First-principles data

| Crystal | Space group | Case | experiment | Theory | Remark | Result |
|---|---|---|---|---|---|---|
| trirutile MgTa2O6 | - | - | optical gap = 4.28 eV (at an unstated temperature, from the absorption edge in transmission, on a single crystal) | DFT-LDA | - | calculated largest energy gap near the Fermi level 2.821 eV; calculated electronic gap between occupied and empty levels 2.821 eV |
| O5 Ta1 V1 | Pnma | Cr incorporated on the vanadium sublattice (Cr_V), 1 in every 4 substituted | - | HSE06 hybrid DFT | doubtful | calculated largest energy gap near the Fermi level 1.907 eV |
| BaPdI4O12 | P1 | F substituting for O (site 4 of 12), 4.17% F | undoped BaPdI4O12 (P1): band gap = 1.97 eV (UV-vis diffuse reflectance) | HSE06 hybrid DFT | - | calculated largest energy gap near the Fermi level 1.752 eV; calculated electronic gap between occupied and empty levels 1.752 eV; M_tot per cell 1 μ_B |
| Ag1 Ge1 In1 Se4 | I-4 | neutral Ag vacancy defect (VAg), 35-atom supercell | undoped Ag1 Ge1 In1 Se4 (tetragonal): band gap = 1.58 eV | r2SCAN+D3(BJ)-ATM | - | calculated largest energy gap near the Fermi level 1.462 eV; calculated electronic gap between occupied and empty levels 0.000 eV |
| MgCdZn2O4 | I-4 | Cu substituting for Cd, 1 in 5 | - | HSE06 hybrid DFT | - | calculated largest energy gap near the Fermi level 2.459 eV; calculated electronic gap between occupied and empty levels 2.459 eV; M_tot per cell 1 μ_B; maximum site-projected spin moment 0.776 μ_B |
| Ga4Al4Se7S | P3m1 | neutral Se vacancy (site 7 of 7), 48-atom cell | - | mTASK | - | calculated largest energy gap near the Fermi level 1.401 eV; calculated electronic gap between occupied and empty levels 1.401 eV |
| NiZnGeO4 | Cmcm | F substituting for O (3-fold site), 12.5% F | - | PBEsol+U | not the ground state; doubtful: the moment doesn't fit the electron count, so bands are partly filled on this k-mesh | calculated largest energy gap near the Fermi level 0.572 eV; calculated electronic gap between occupied and empty levels 0.000 eV |
| MgAl2O4 | Cmcm | - | - | HSE06 hybrid DFT | - | calculated largest energy gap near the Fermi level 7.125 eV; calculated electronic gap between occupied and empty levels 7.125 eV |
| Ge1 O6 Pd2 | - | ultrathin sheet | - | HSE06 hybrid DFT | - | calculated largest energy gap near the Fermi level 3.370 eV; calculated electronic gap between occupied and empty levels 3.370 eV |
| Zn8SSe7 | R3m | - | - | SOGGA11 | - | calculated largest energy gap near the Fermi level 1.596 eV; calculated electronic gap between occupied and empty levels 1.596 eV |
| Cd2 Hg1 Mg1 Se4 | I-42m | - | - | HSE06 hybrid DFT | - | calculated largest energy gap near the Fermi level 1.647 eV; calculated electronic gap between occupied and empty levels 1.647 eV |
| In1 S3 Y1 Zn1 | Cmcm | - | - | DFT (PBEsol) | - | calculated largest energy gap near the Fermi level 1.673 eV; calculated electronic gap between occupied and empty levels 1.673 eV |
| H2 Na1 O4 S2 | C2 | - | - | HISS | - | calculated largest energy gap near the Fermi level 5.935 eV; calculated electronic gap between occupied and empty levels 5.935 eV |
| Mg1 O2 Zn1 | P6_3mc | - | Mg1 O2 Zn1 (alloy, P63mc): band gap = 4.5 eV (film) | DD-PBE0 | - | calculated largest energy gap near the Fermi level 4.515 eV; calculated electronic gap between occupied and empty levels 4.515 eV |
| stannite Cu2ZnGeSe4 | I-42m | Nb incorporated on the Cu sublattice (NbCu), 1 in every 8 substituted | undoped Cu2ZnGeSe4 (phase not stated): band gap = 1.63 eV (direct) | HSE06 hybrid DFT | - | calculated largest energy gap near the Fermi level 0.331 eV; calculated electronic gap between occupied and empty levels 0.000 eV |
| Ca2Al2O5 | Ima2 | Bi substituting for Ca, 1 in 8 | - | DSH | - | calculated largest energy gap near the Fermi level 3.173 eV; calculated electronic gap between occupied and empty levels 2.948 eV; M_tot per cell 1 μ_B; maximum site-projected spin moment 0.157 μ_B |